Calculated properties

Th2Ta2ON4S2 (space group I4/mmm) | hybrid DFT (HSE06) | calculated lowest direct bandgap: 1.63 eV | calculated SOC-corrected band gap: 1.48 eV
Ca₂CrNbO₆ (space group P2₁/c) | r2SCAN+U | calculated lowest direct bandgap: 2.53 eV | calculated SOC-corrected band gap: 2.44 eV
Bi2O2S (space group Pnnm) | hybrid DFT (HSE06) | calculated lowest direct bandgap: 2.09 eV | crystal density: 8.95 g/cm³
BiZrNbO₆ (space group Pna2₁) | HSEsol | calculated lowest direct bandgap: 4.27 eV | calculated SOC-corrected band gap: 3.99 eV | crystal density: 6.98 g/cm³ | formation energy with respect to competing phases: 44 meV per atom
Na₂MgH₄ (space group I4/mmm) | hybrid DFT (HSE06) | calculated lowest direct bandgap: 5.04 eV | crystal density: 1.43 g/cm³ | formation energy with respect to competing phases: 16 meV per atom
Rb2BrCl5 (space group P21/m) | DFT (r2SCAN) | calculated lowest direct bandgap: 2.85 eV | calculated SOC-corrected band gap: 2.80 eV
ordered CdTe₀.₂₅Se₀.₇₅ (space group Pmm2) | hybrid DFT (HSE06) | calculated lowest direct bandgap: 1.28 eV
Pt₂Ga₂O₇ (space group P2/m) | hybrid DFT (HSE06) | calculated lowest direct bandgap: 2.48 eV
RbAlF4 (space group P4/mbm) | DFT (r2SCAN) | calculated lowest direct bandgap: 8.32 eV
MgSn₂F₆ (space group Pmn2₁) | r2SCAN+rVV10 | calculated lowest direct bandgap: 4.65 eV
Rb2PdBi2 (space group Cmcm) | hybrid DFT (HSE06) | calculated lowest direct bandgap: 1.05 eV
GdNbO₃ (space group P2₁) | DFT (r2SCAN) | calculated lowest direct bandgap: 1.61 eV
Mg3Sb2 (space group P2/m) | hybrid DFT (HSE06) | calculated lowest direct bandgap: 1.09 eV
Ca₅Pb₃Zr₈O₂₄ (space group Pmc2₁) | hybrid DFT (HSE06) | calculated lowest direct bandgap: 4.47 eV
CH₂O₂F₂·HF (space group P1̄) | r2SCAN0 | calculated lowest direct bandgap: 10.81 eV | crystal density: 1.97 g/cm³ | formation energy with respect to competing phases: 63 meV per atom
MgWO₄ (space group C2/m) | DFT (r2SCAN) | calculated lowest direct bandgap: 4.82 eV; vs observed: MgWO4 (wolframite, P2/c): band gap 4.06 eV (direct, optical absorption)
ZnRh2O4 (space group Fd-3m) | DFT (r2SCAN) | calculated lowest direct bandgap: 1.37 eV; vs observed: band gap 2.2 eV (spinel, approximate value)
half-Heusler TiNiSi | hybrid DFT (HSE06) | calculated lowest direct bandgap: 1.81 eV
TlNdTe₂ (space group R3̄m) | hybrid DFT (HSE06) (remark: 4f levels left out) | calculated lowest direct bandgap: 1.80 eV
GeSb₂Te₄ (space group R3m) | hybrid DFT (HSE06) | calculated lowest direct bandgap: 0.43 eV
2H-WS₂ | hybrid DFT (HSE06) | calculated lowest direct bandgap: 2.28 eV; vs observed: smallest direct gap 1.97 eV (spectroscopic ellipsometry)
InGaSiSe₂ (space group P3m1) | hybrid DFT (HSE06) | calculated lowest direct bandgap: 1.36 eV
SnP₂Se₃S₃ (space group R3) | hybrid DFT (HSE06) | calculated lowest direct bandgap: 1.68 eV
SrAlGeO₃(BO₃) (space group R3̄) | hybrid DFT (HSE06) | calculated lowest direct bandgap: 5.70 eV